First-principles data

Q: What does r2SCAN+rVV10 give for Ca2CoO2Br2 (No. 139)?
A: The enthalpy of formation is -2.3 eV atom⁻¹.

Q: What does r2SCAN+rVV10 give for CuIn3SnP4 (No. 160)?
A: The D_calc is 4.62 g/cm^3, the signed distance to the hull of all other phases (positive above) is 108 meV per atom and the cohesive energy is 3.46 eV atom⁻¹.

Q: What does r2SCAN+U give for ZnCoF5 (C2/c)?
A: The volume per atom is 12 A^3/atom.

Q: What does r2SCAN give for UCrC2 (Pnma)?
A: The volume per atom is 12 A^3/atom.

Task: estimate the r2SCAN result for BeB2O4 (No. 9) (spin-paired calculation).
Answer: modulus of rigidity 175 GPa and Young's modulus E 424 GPa

Q: What does r2SCAN+U give for AgMnF3 (Pm-3m)?
A: The D_calc is 5.21 g/cm^3.

Q: What does r2SCAN+rVV10 give for CdCl2-type NiBr2?
A: The volume per atom is 25 A^3/atom.
In the lab, it shows a volume of 24.21 Å³/atom (diffraction).

Q: What does r2SCAN give for Mg3Pd4Au3Sn2 (No. 164)?
A: The modulus of rigidity is 21 GPa and the Young's modulus E is 59 GPa.